According to r²SCAN, tetragonal SrPd4Si2 in P42/mnm has an E_ads(H) − E_ads(CO) (r²SCAN) of 1.06 eV.
At the PBEsol level, tetragonal Sc11Ge10 in I4/mmm shows an incompressibility of 93 GPa.
At the r²SCAN level, orthorhombic lithium metathiogermanate (Li2GeS3) in Cmc21 shows a Wulff shape flatness of 1.241, a Wulff area fraction of the main facet family of 35 %, a mean specific surface energy of the Wulff polyhedron of 0.38 J m-2 and a 5 nm particle formation energy of -0.964 eV atom⁻¹.
According to r2SCAN+rVV10, Sc5SiSe4 in I4/m has an incompressibility of 87 GPa.
At the r²SCAN level, monoclinic MgTa11Si24 in C2 shows a cell volume per atom of 14 Å³ per atom.
At the r²SCAN level, a dilute Zn solute in rhombohedral Fe2Ir3 in R-3m shows an enthalpy of solution of Zn of -0.38 eV, a heat of solution of zinc at its solubility limit of 0.16 eV and a Zn impurity relaxation volume Ω_rel of 1.1 Å³.
At the r²SCAN level, RbCuPdSe5 in P21/m shows a cell volume per atom of 26 Å³ per atom.
According to HSE06, Ba15PbZr4Ti12O48 in R3m has a calculated E_g^SOC of 4.27 eV, a theoretical density of 6.17 g/cc and a ΔE vs. competing phases of 4 meV atom⁻¹.
At the r2SCAN+rVV10 level, the (113) surface plane of orthorhombic rhenium dioxide trifluoride (ReO2F3) in Cmce (remark: perhaps lowered by a distortion) shows a surface energy per unit area of 0.1 J m-2.
At the r²SCAN level, Ce2GdSi2 in P4/mbm (remark: the magnetic order is undecided) shows a maximum magnetic moment on an individual atom of 7.31 μ_B, a μ_0M of 0.92 T and an absolute value of the spin polarization at E_F of 50 %.
According to r²SCAN, hexagonal TaSe in P-6m2 has a theoretical density of 12.31 g/cc, a ΔE vs. competing phases of 418 meV atom⁻¹, a cohesive energy of 5.54 eV atom⁻¹ and an electronic DOS g(E_F) of 0.67 per eV per atom.
According to r2SCAN, without spin-orbit coupling, over all directions, tetragonal Zn3BeSe4 in I-42m has an average electron effective mass of 0.17 m_e.
According to r2SCAN+rVV10, rhombohedral Gd(SH)S in R-3m has a cell volume per atom of 21 Å³ per atom.
According to r²SCAN, the (511) surface plane of bilayer lanthanum nickelate-2222 in Cmcm has a surface energy per unit area of 1.2 J m-2.
At the r²SCAN level, triclinic Cu7Mn11O24 in P1 (remark: the magnetic order is undecided) shows a magnetization M of 0.1 μB/atom.
According to r²SCAN, rhombohedral BaMg12Au6 in R-3m has a heat of formation of -0.5 eV atom⁻¹.
According to the study of a defect (r2SCAN, along one configuration coordinate), Sb on Hf's site in Hf2(CN2)N2 in P-3m1 has a full width at half maximum of the defect emission at 300 K of 0.56 eV and a Huang–Rhys parameter S of the defect center of 11.3.
At the DD-r2SCANH with spin-orbit coupling level, ZnBe2S3 in Fdd2 shows a DD-r²SCANH E_g(min. direct) − E_g(fundamental) of 0.00 eV.
At the r²SCAN level, the (100) surface plane of tetragonal CaPt3P in P4/nmm shows a work function Φ of 4.3 eV.
At the r²SCAN level, the (101) surface plane of tetragonal TiCuAl2 in P4/mmm shows a surface energy per unit area of 2.1 J m-2.
According to derived from HSE06, and from the study of self-trapping (r2SCAN, with the carrier's self-interaction removed), with any spin-orbit correction, monoclinic CaLaAl3O7 in P21 has a calculated band gap (including any spin-orbit correction) minus the self-trapped hole level depth of 3.41 eV.
According to r2SCAN+rVV10, monoclinic LiSrB3S6 in Cc has a magnetization M of 0.0 μB/atom.
At the r2SCAN+rVV10 level, monoclinic AgCuCdSiS4 in Pc shows a theoretical density of 4.50 g/cc, a ΔE vs. competing phases of 3 meV atom⁻¹ and a cohesive energy of 3.82 eV atom⁻¹.
At the HSE06 level, rhombohedral SiAs2Te4 in R-3m shows a calculated band gap E_g of 0.0 eV.
According to rev-vdW-DF2, TbTeBr in Pmmn (remark: 4f moments left out) has a magnetization M of 0.0 μB/atom.
At the G0W0 from r2SCAN level, Ag2SiF6 in P-3m1 shows a calculated G0W0 band gap of 6.14 eV.
According to r²SCAN, rhombohedral BFO has a shear modulus μ of 37 GPa and an E-modulus of 99 GPa.
At the r²SCAN level, orthorhombic MgZr3O in Cmcm shows a r2SCAN full-QHA average linear CTE at 300 K of 8.5 ppm/°C and a fraction of the positive contribution to thermal expansion canceled by modes with negative Grüneisen parameters at 300 K (r2SCAN) of 0.00 %.
At the r²SCAN level, orthorhombic MnGe2Se4 in Pnma shows a cell volume per atom of 26 Å³ per atom.
According to r²SCAN, the (110) surface plane of orthorhombic Sc2TiO5 in Cmcm has an ionization potential (semilocal DFT) of 6.69 eV and a depth of the conduction band minimum below the vacuum level in semilocal DFT of 3.07 eV.
According to r²SCAN, rhombohedral InGeTe2 in R-3m has an incompressibility of 49 GPa.
According to a hybrid's calculation of manganese's light (HSE06 ΔSCF on r2SCAN+U's structure, scaled to measurement), trigonal ordered Mg0.5Zn0.5Se0.5S0.5 in P3m1 has an E_em(Mn²⁺) of 2.219 eV.